Computed values

With rev-vdW-DF2, we obtain for AlB2-type TaB2 [P6/mmm] a volume of 9.2 Å³ per atom. Experiment gives it a volume of 8.98 Å³/atom (diffraction). Calculations on a free-standing (011) film of 8 cation layers cut from polar orthorhombic (Pca21) HfO2 (polar axis c, in-plane lattice relaxed, with areas as cut, with 1 × (OH⁻ added on the positive face and H⁺ added on the negative face) per 37 Å² cell) with PBEsol on r²SCAN+rVV10 geometries (remark: not checked against measurements; sensitive to the arrangement of H) yield a vacuum level at the polarization's positive face minus that at its negative face of 0.90 eV. With r²SCAN+rVV10 with spin–orbit coupling, we obtain for free-standing 1T-SnS$_2$ monolayer with P at the S site (remark: one charge is never the lowest in HSE06 (negative U); such values missed their lab check) a transition level above valence band (+1/0) of 0.81 eV, a transition level below conduction band (+1/0) of 1.15 eV, a transition level relative to the vacuum level (+1/0) of -6.30 eV, a transition level above valence band (0/-1) of 1.02 eV, a transition level below conduction band (0/-1) of 0.94 eV and a transition level relative to the vacuum level (0/-1) of -6.09 eV. With HISS, we obtain for a W-on-Hf substitution in monoclinic HfO$_4$Zr [Pc] (net spin 1 μB at charge +1 and 2 μB at charge 0) (remark: the host also self-traps holes; such values missed their lab check) a vertical emission energy if radiative (hole capture at charge 0) of 2.86 eV and a vertical photoionization energy (hole release from charge +1) of 4.91 eV.